First-principles data

Within HSE06 hybrid DFT, Sc2O3 in R-3 is found to have a theoretical bandgap energy of 5.9 eV. In the lab, Sc2O3 (Ia-3) shows an optical gap of 5.65 eV (polycrystal, Tauc analysis of the UV absorption edge).